r²SCAN+SOC gives HfCu8In3 in Cm a N(E) within ~0.4 eV of EF of 0.261 states/eV per atom. r²SCAN gives cubic AgAuSb in F4̄3m, No. 216 a cell length a of 6.485 Å. SevenNet-l3i5+D3(BJ) (machine-learned potential) predicts that monoclinic CoAgCs₂I₄Cl₂ in C2/m, No. 12 has an atomic volume of 34.5 Å^3/atom. r²SCAN+D3(BJ) predicts that an Y atom occupying a Zr lattice site (YZr) in trigonal ordered Hf₀.₇₅Zr₀.₂₅S₁.₇₅Te₀.₂₅ in P3m1, No. 156 (1/4 substitution) has a substitution energy E_sub of -0.32 eV. HSE predicts that trigonal V₇Ti₅(101̄0) surface in P3̄m1, No. 164 (4.3 Å thick) (remark: doubtful: it includes the strain energy of another functional's geometry) has an E_surf of 2.09 J/m^2. HSE gives cubic ZnPdRhMg(110) surface in F4̄3m, No. 216 (4.3 Å thick) a N(E) within ~0.2 eV of EF of 0.250 states/eV per atom. r²SCAN predicts that AlAs(110) surface (12.1 Å thick) has an E_surf of 0.86 J/m^2. r²SCAN gives a Cd atom occupying a Tl lattice site (CdTl) in monoclinic Hg₂PdTl₂Cl₈ in C2/m, No. 12 (1/4 substitution) (remark: doubtful) a total spin magnetic moment of the cell of 0.996 Bohr magnetons and a maximum atom-resolved spin moment of 0.500 Bohr magnetons. BEEF-vdW gives a neutral N-on-Ga antisite in Sc3GaN in Pm-3m (35-atom cell) a N(E) within ~0.4 eV of EF of 0.577 states/eV per atom. r²SCAN predicts that orthorhombic GaIn₆Mg₅ in Immm, No. 71 has a cell length a of 4.511 Å, a unit cell dimension b of 8.891 Å and a cell length c of 13.52 Å. HSE gives cubic ordered In₀.₇₅Ga₀.₂₅P in Pm3̄m, No. 221 (remark: doubtful: the cell and its end members may not have kept one structure) a mixing energy relative to InP and GaP in the Fm3̄m structure of 36.71 meV per atom. vdW-DF3-opt1 gives the (100) surface of TiRhPtAu in I-4m2 (11.9 Å film) a N(E) within ~0.2 eV of EF of 0.679 states/eV per atom. r²SCAN gives Ca6VS8 in Fm-3m a net magnetization of 0.07 μ_B/atom. GGA-PBEsol predicts that orthorhombic Ir₂TbB₂(010) surface in Fddd, No. 70 (9.2 Å thick) has a N(E) within ~0.2 eV of EF of 1.786 states/eV per atom, a spin polarization P close to the Fermi level of -75.24 % and a maximum atom-resolved spin moment of 5.816 Bohr magnetons. GGA-PBEsol gives orthorhombic Al₄CO₄ in Cmc2₁, No. 36 a cell length a of 5.760 Å, a unit cell dimension b of 8.551 Å and a cell length c of 9.120 Å. As measured, Al4CO4 (Cmc21) has a = 5.76, b = 8.537, c = 9.121 Å (diffraction, on the paper's own axes). PET-OMat-S (machine-learned potential) predicts that Y5Au4Al in P4/mmm (remark: without LO-TO splitting) has a maximum zone-center phonon frequency (no LO-TO splitting) of 221 1/cm.